A (11-20) slab of CoMoRu2 in P-6m2 (5.4 Å thick film) was studied in WC, where its magnetic moment equals 0.57 μB per atom.
Ag6SnSr2 in P-3m1 was studied in PET-MAD-S 1.6 (machine-learned potential), where its volume equals 23.1 Å³ per atom.
A (10-10) slab of Cd2Se3Zn in P31m (6.3 Å thick film) was studied in r2SCAN meta-GGA, where its ionization energy equals 6.18 eV.
A (1 1 0) slab of PdRh2Ti3 in P4/mmm (8.2 Å thick film) was studied in r2SCAN meta-GGA, where its surface energy equals 1.90 J/m².
Within HSE06 hybrid DFT, a neutral nitrogen-site vacancy (V(N)) (next to 3 Sc and 3 Ti) in N8Sc3Ti5 in R-3m (32-atom supercell, referenced to the pure elements) (remark: doubtful: it includes the strain energy of another functional's geometry) is found to have a formation energy of 3.67 eV.
Within SG4, a (1 1 0) slab of AlCe2Ru2 in Cmce (10.1 Å thick film) (remark: doubtful: the cells may differ in a second way, such as a distortion that only some of them made, so their differences needn't come from the stated change) is found to have a density of states within about 0.2 eV of the Fermi level of 1.520 states/eV per atom.
Within r2SCAN meta-GGA, a (10-10) slab of ordered Ba0.5Sr0.5 in P-3m1 (3.7 Å thick film) is found to have a surface energy of 0.38 J/m².
Within DFT-LDA, Ge2Hf2Ti in P4/mbm is found to have a density of states within about 0.4 eV of the Fermi level of 0.796 states/eV per atom.
Within DFT (PBEsol), Co6Pd in R-3m is found to have a lattice constant a of 2.516 Å and a lattice constant c of 42.69 Å.
Lead at the antimony position (Pb(Sb)) in CdSb2 in P-3m1 (1 in every 18 substituted) was studied in r2SCAN meta-GGA, where its density of states within about 0.4 eV of the Fermi level equals 0.412 states/eV per atom.
β-CNb2 in P-31m was studied in r2SCAN+rVV10, where its density of states within about 0.4 eV of the Fermi level equals 0.437 states/eV per atom.
Within HSE06 hybrid DFT, a (1 0 0) slab of CeNiSb2 in P4/nmm (13.0 Å thick film) is found to have a work function of 4.02 eV.
Within GW (G₀W₀@r2SCAN), lead at the zinc position (Pb(Zn)) in kesterite Cu2GeS4Zn (1 in every 5 substituted) (remark: doubtful: the step to a band edge, which was taken from another method's bands, may not hold here) is found to have a calculated widest gap near the Fermi level of 1.399 eV and a calculated gap between filled and empty levels of 1.399 eV. When undoped Cu2GeS4Zn (I-4) is measured, the band gap is 2.07 eV (300 K, optical transmission).
Within rev-vdW-DF2, a (1 1 0) slab of RuZn4 in I4/m (13.2 Å thick film) is found to have a calculated band gap of 0.00 eV.
Aluminum at the tin position (Al(Sn)) in CuPdScSn in F-43m (1 in every 8 substituted) was studied in r2SCAN meta-GGA, where its substitution energy equals -0.28 eV.
AuBiOS in Cmme was studied in optB86b-vdW, where its density of states within about 0.4 eV of the Fermi level equals 0.048 states/eV per atom.
Cu6GaSn in P-6m2 was studied in r2SCAN meta-GGA, where its density equals 9.002 g/cm³, its mean distance to the nearest neighbour equals 2.585 Å and its mean distance from Ga to its 12 nearest neighbours equals 2.653 Å.
The (111) surface of RhIn2 in Fm-3m (14.5 Å film) was studied in r2SCAN meta-GGA (remark: doubtful), where its density of states within about 0.2 eV of the Fermi level equals 0.574 states/eV per atom.
Ca2Pd2In3 in C2/m was studied in r2SCAN+D3(BJ)-ATM, where its density of states within about 0.2 eV of the Fermi level equals 0.399 states/eV per atom.
Within r2SCAN meta-GGA, neutral lithium at an interstitial site (Li(i)) in NbS8TaW2 in P3m1 (36-atom supercell, referenced to the pure elements) (remark: doubtful: it includes the strain energy of another functional's geometry) is found to have a formation energy of -1.12 eV.
Arsenic at the tin position (As(Sn)) in CaMgSn in P4/nmm (1 in every 8 substituted) was studied in vdW-DF2 (remark: doubtful: it includes the strain energy of another functional's geometry), where its substitution energy equals -0.52 eV.
Within DFT (PBEsol), a neutral He interstitial in EuCd11 in I41/amd (24-atom cell) is found to have a spin polarisation near the Fermi level of 56.34 %, a net spin moment of the cell of 14.06 μB and a largest spin moment on one atom of 6.913 μB.
Within r2SCAN+rVV10, a neutral tellurium self-interstitial (Te(i)) in Cd2MgSe2Te in P3m1 (24-atom supercell, referenced to the pure elements) (remark: doubtful: it includes the strain energy of another functional's geometry) is found to have a formation energy of 1.99 eV.
Within AM05, a neutral P vacancy (site 3 of 6) in InAlP2 in Pmm2 (24-atom cell, from the pure elements) (remark: doubtful: it includes the strain energy of another functional's geometry) is found to have a formation energy of 3.08 eV.